First-principles data

## BaCo6As2 (P4/mmm)
r²SCAN results
magnetic moment per atom: 1.1 μB per atom

## B2 CoFe
GGA-PBEsol results
cell volume per atom: 11 A^3/atom
measured: volume 11.66 Å³/atom (diffraction)

## NiCuAl (Imma)
EAM (force field) results
lowest zone-center optical phonon frequency (negative if imaginary): 34.81 1/cm

## ferroelectric orthorhombic zirconia
GGA-PBEsol results
cell volume per atom: 11 A^3/atom
measured: volume 11.28 Å³/atom (diffraction)

## CoIn2TiO6 (R3), under biaxial strain of +2.25% in the (0001) plane
GGA-PBEsol results
unit-cell parameter a: 5.405 Å
c-axis lattice parameter: 13.69 Å
density ρ: 6.220 g/cc
average nearest-neighbor distance: 2.003 Å
smallest first-neighbour distance of titanium: 1.914 Å
distance from titanium to the furthest atom in its first coordination sphere: 2.097 Å

## TiPt2Al5 (I4/mmm), uniaxially strained by -1.2% along [100]
EAM (force field) results
cell volume per atom: 16 A^3/atom

## BaScRhO6 (P-31c)
PBEsol+DMFT results
largest local d moment surviving at long times in the paramagnet: 0.630 μ_B
largest unscreened (instantaneous) d-shell local moment: 1.663 μ_B

## MoCu2Al (P4/mmm)
r²SCAN results
remark: without LO-TO splitting
highest optical phonon frequency at Γ: 313 1/cm

## Ni3Ag2Ga (Cmmm)
r²SCAN results
cell volume per atom: 13 A^3/atom

## Ti2NiF9 (P-3m1)
GGA-PBEsol results
remark: without LO-TO splitting
highest optical phonon frequency at Γ: 577 1/cm

## Mg8SSe7 (P3m1)
GGA-PBEsol results
m_h* (harmonic average over directions): 0.688 mₑ

## Pt16ZrBi (C2/m)
GFN1-xTB (tight binding) results
bulk modulus B: 166 GPa